Simulation summary

| compound | symmetry | case | theory | remark | computed direct gap E_g,dir [eV] | measured |
|---|---|---|---|---|---|---|
| trigonal Sc2GaN3 | P-3m1, no. 164 | - | GW (G0W0 from PBE) | - | 3.012 | - |
| monoclinic BiSbO4 | P2_1/c, no. 14 | (001) biaxial strain, ε = -3% | PBE+D3(BJ) | - | 1.542 | - |
| Sb2Se3 | - | ultrathin sheet, -2% equibiaxial in-plane strain | DFT-HSE06 | - | 1.379 | - |
| anti-Ruddlesden–Popper Ba4As2O | I4/mmm, no. 139 | (100)-plane biaxial strain: +2.4%, cell clamped out of plane | HSE06@PBE | - | 1.291 | - |
| rhombohedral ordered Cd0.5Zn0.5Sn0.5Ge0.5O3 | R3, no. 146 | sheared by +5.4% between the [0001] and [1-100] axes | DFT-r2SCAN | - | 2.270 | - |
| alpha-Al2O3 | R-3c, no. 167 | external pressure of 10 GPa | GW (G0W0 from PBE) | - | 9.388 | Al2O3 (α, R-3c) at ambient pressure: band gap 8.7 eV (single crystal) |
| rhombohedral ordered In0.5GaAl0.5O3 | R3, no. 146 | (0001) biaxial strain, ε = +2% | DFT-PBEsol | - | 2.123 | - |
| trigonal ordered In0.125Ga0.625Al0.25Se | P3m1, no. 156 | - | r2SCAN+D3(BJ) | - | 1.316 | - |
| rutile GeO2 | P42/mnm | +1.5% biaxial strain in the (110) plane | HSE06@PBE | - | 2.562 | unstrained GeO2 (rutile, P42/mnm): band gap 4.68 eV (10 K, optical absorption) |
| double perovskite Rb2AgSbBr6 | - | - | HSE06@PBE | - | 2.716 | - |
| trigonal InAl2BP4 | P3m1, no. 156 | +1.5% uniaxial deformation along [0001] | DFT-r2SCAN | - | 0.413 | - |
| trigonal ordered Sn0.5Si0.5C | P3m1, no. 156 | (0001) biaxial strain, ε = +1.2% | DFT-HSE06 | - | 2.603 | - |
| trigonal ordered Ga0.75Al0.25P | P3m1, no. 156 | at the lattice parameters of Ga3AlAs4 | DFT-PBE | - | 0.796 | - |
| cubic Cs2PdF6 | Fm-3m, no. 225 | +2% uniaxial deformation along [111] | DFT-PBE | - | 2.360 | - |
| trigonal ordered Cd0.5Zn0.5S0.5Se0.5 | P3m1, no. 156 | (0001) biaxial strain, ε = -0.5% | HSE06@PBE | - | 1.998 | Cd0.5Zn0.5S0.5Se0.5 (wurtzite, P63mc): band gap 2.45 eV (film, 300 K, optical transmission) |
| NaCl-type RbH | - | - | GW (G0W0 from PBE) | - | 5.122 | optical gap 4.91 eV (at an unstated temperature, by optical transmission) |
| GaBAl2N4 | P3m1 | - | PBE0@PBE | - | 5.351 | - |
| rhombohedral LiNbS3 | R3c, no. 161 | - | optB86b-vdW | - | 1.084 | - |
| hexagonal CdTe | - | - | HSE03 | - | 1.337 | CdTe (P63mc): band gap 1.47 eV (film, UV-Vis absorption) |
| CsKGe2Br6 | Pm | - | r2SCAN+D3(BJ) | - | 3.567 | - |
| monoclinic ZnV2O6 | C2, no. 5 | (001) biaxial strain, ε = +0.8% | DFT-PBE | doubtful: this method may have relaxed the cell to another structure than the given one | 2.519 | unstrained ZnV2O6 (C2/m): smallest direct gap 2.6 eV (powder, diffuse reflectance) |
| tetragonal NaMgAs | P4/nmm, no. 129 | external pressure of 1 GPa | DFT (LDA) | - | 1.000 | - |
| rhombohedral ZnSnO3 | R32, no. 155 | (0001)-plane biaxial strain: -3.6%, cell clamped out of plane | DFT-PBE | - | 1.383 | unstrained ZnSnO3 (R-3): optical gap 3.7 eV (at an unstated temperature, by optical absorption) |
| tetragonal ordered Sc0.25Ga0.25Al0.5N | P-42m, no. 111 | external pressure of 5 GPa | GW (G0W0 from PBE) | - | 4.752 | - |